Simulation summary

crystal	space group	experiment	functional	bulk modulus [GPa]
germanium selenide (GeSe)	#59	GeSe (Pnma): bulk modulus 37.9 GPa	r2SCAN+rVV10	22
Li$_{2}$YGe$_{2}$	#139	-	r2SCAN meta-GGA	55
Ag$_{2}$SiSe$_{3}$	#44	-	r2SCAN meta-GGA	50
Sc$_{3}$GeN$_{3}$	#123	-	r2SCAN meta-GGA	139
Na5AuO3	Ibam	-	r2SCAN meta-GGA	54
GaAlS$_{3}$	#160	-	r2SCAN+rVV10	47
Ti$_{14}$Ge$_{3}$N$_{12}$	#187	-	r2SCAN meta-GGA	240
RbSeS	#15	-	r2SCAN+rVV10	14
indium titanate (In$_{2}$TiO$_{5}$)	#62	-	r2SCAN meta-GGA	183
AgAsS2	R-3	-	r2SCAN meta-GGA	32
YSc$_{22}$MoSe$_{24}$S$_{24}$	#1	-	r2SCAN meta-GGA	54
LiAg$_{3}$Se$_{2}$	#224	-	r2SCAN+rVV10	61